{"compound": "Fe3Pb4", "space_group": "#12", "method": "PBEsol", "ΔHf [eV atom⁻¹]": 0.35}
{"compound": "Se4SiZn2", "space_group": "#227", "method": "r²SCAN", "ΔHf [eV atom⁻¹]": -0.44}
{"compound": "HfInS2", "space_group": "R-3m", "method": "PBEsol", "ΔHf [eV atom⁻¹]": -1.17}
{"compound": "LiNbO3-type ZnGeO3", "space_group": "R3c", "method": "LDA", "remark": "doubtful: it includes the strain energy of another functional's geometry", "ΔHf [eV atom⁻¹]": -1.85}
{"compound": "Au8MgZn2", "space_group": "#12", "method": "HSE06", "ΔHf [eV atom⁻¹]": -0.26}
{"compound": "CdKS4TlZr", "space_group": "#23", "method": "r²SCAN", "ΔHf [eV atom⁻¹]": -1.21}
{"compound": "GePt6Si2", "space_group": "#65", "method": "PBEsol", "ΔHf [eV atom⁻¹]": -0.63}
{"compound": "Ag6Ni", "space_group": "#166", "method": "r²SCAN", "ΔHf [eV atom⁻¹]": 0.16}
{"compound": "FeLa3O6", "space_group": "#36", "method": "WC", "remark": "doubtful: it includes the strain energy of another functional's geometry", "ΔHf [eV atom⁻¹]": -2.95}
{"compound": "CdSe2Sn4Te3", "space_group": "#160", "method": "r²SCAN", "ΔHf [eV atom⁻¹]": -0.35}
{"compound": "AlNa2ScTe4", "space_group": "#10", "method": "PET-OMat-S (machine-learned potential)", "ΔHf [eV atom⁻¹]": -0.89}
{"compound": "Fe5MnPt6", "space_group": "#65", "method": "PBEsol", "ΔHf [eV atom⁻¹]": -0.22}
{"compound": "C2SiZr", "space_group": "#186", "method": "PBEsol", "ΔHf [eV atom⁻¹]": 0.02}
{"compound": "CoGe2Ni2Pd", "space_group": "#187", "method": "r²SCAN", "ΔHf [eV atom⁻¹]": -0.08}
{"compound": "Ba2FeS6Sr", "space_group": "#87", "method": "PBEsol", "ΔHf [eV atom⁻¹]": -1.17}
{"compound": "AgCu2O4", "space_group": "#74", "method": "MACE-MPA-0 (machine-learned potential)", "ΔHf [eV atom⁻¹]": -0.44}
{"compound": "Cl6TlW", "space_group": "#216", "method": "HSE06", "remark": "doubtful: it includes the strain energy of another functional's geometry", "ΔHf [eV atom⁻¹]": -0.91}
{"compound": "CoCs2FSSe", "space_group": "#8", "method": "r²SCAN+rVV10", "ΔHf [eV atom⁻¹]": -1.42}
{"compound": "CdMg5S5Se", "space_group": "#156", "method": "LDA", "remark": "doubtful: it includes the strain energy of another functional's geometry", "ΔHf [eV atom⁻¹]": -1.32}
{"compound": "Mo5Ti3", "space_group": "#65", "method": "PBEsol", "ΔHf [eV atom⁻¹]": -0.09}
{"compound": "GaInO3", "space_group": "#10", "method": "HSE06", "remark": "doubtful: it includes the strain energy of another functional's geometry", "ΔHf [eV atom⁻¹]": -1.60}
{"compound": "PbSnZnS3", "space_group": "I4mm", "method": "r²SCAN+SOC", "ΔHf [eV atom⁻¹]": -0.52}
{"compound": "AgS2Y", "space_group": "#38", "method": "r²SCAN", "ΔHf [eV atom⁻¹]": -1.54}
{"compound": "CuNi7Sn8", "space_group": "#164", "method": "r²SCAN", "ΔHf [eV atom⁻¹]": -0.18}
{"compound": "MgNiGe2", "space_group": "Cmcm", "method": "r²SCAN+rVV10", "ΔHf [eV atom⁻¹]": -0.16}
{"compound": "MoS4Ta", "space_group": "#187", "method": "rMS-RPBEl", "remark": "doubtful: it includes the strain energy of another functional's geometry", "ΔHf [eV atom⁻¹]": -0.81}
{"compound": "SbSc2Te", "space_group": "#166", "method": "RPA@r²SCAN", "ΔHf [eV atom⁻¹]": -1.18}
{"compound": "CFe3", "space_group": "#167", "expt.": "CFe3 (Pnma): formation enthalpy 25.1 kJ/mol (298 K)", "method": "PET-OMat-S (machine-learned potential)", "ΔHf [eV atom⁻¹]": 0.03}
{"compound": "BaMnP2V", "space_group": "#119", "method": "PBEsol", "remark": "doubtful", "ΔHf [eV atom⁻¹]": -0.86}
{"compound": "AgBi2Ca", "space_group": "#129", "method": "SOGGA", "ΔHf [eV atom⁻¹]": -0.43}
{"compound": "YZn2", "space_group": "#227", "expt.": "YZn2 (Imma): formation enthalpy -143.8 kJ/mol, or -0.4968 eV/atom (powder, 298 K, zinc vapour pressure by dew point)", "method": "PET-OMat-S (machine-learned potential)", "ΔHf [eV atom⁻¹]": -0.36}
{"compound": "VAg2", "space_group": "Immm", "method": "RPA@PBEsol", "remark": "not the ground state; doubtful: it includes the strain energy of another functional's geometry", "ΔHf [eV atom⁻¹]": 0.34}